Q: What does PBE give for Ru7Ni3 [Amm2] (+1.6% biaxial strain in the (100) plane)?
A: The density of states within about 0.2 eV of the Fermi level is 1.227 states/eV per atom, the energy relative to the unstrained cell is 10.65 meV/atom and the mean in-plane stress, positive in tension is 8.062 GPa.

Q: What does r2SCAN give for Ge2 In1 Sb1 Te5 [P3m1] (40% unlike-species pairs, P3m1 ordering) (remark: doubtful: it includes the strain energy of another functional's geometry)?
A: The energy relative to the P3m1 order with 20% unlike pairs is 2.857 meV/atom.

Q: What does PBE give for cubic caesium antimonide?
A: The calculated smallest direct gap is 1.183 eV.
Experiment gives Cs3Sb (alloy, Fd-3m) a band gap of 1.6 eV (300 K).

Q: What does PBE+D3(BJ) give for Mo1 Re1 S2 Te2 [P3m1] (biaxial ε∥ = +0.5%, (0001) plane)?
A: The density of states within about 0.4 eV of the Fermi level is 0.467 states/eV per atom, the energy relative to the unstrained cell is 0.511 meV/atom and the mean in-plane stress, positive in tension is 0.764 GPa.